Benchmark for 12H-Na2Ba6Cr2Ru2O17

### Volume
| source | value | notes |
|---|---|---|
| r2SCAN | 15.07 Å³/atom | calculated |
| measured | 15.05 Å³/atom | diffraction |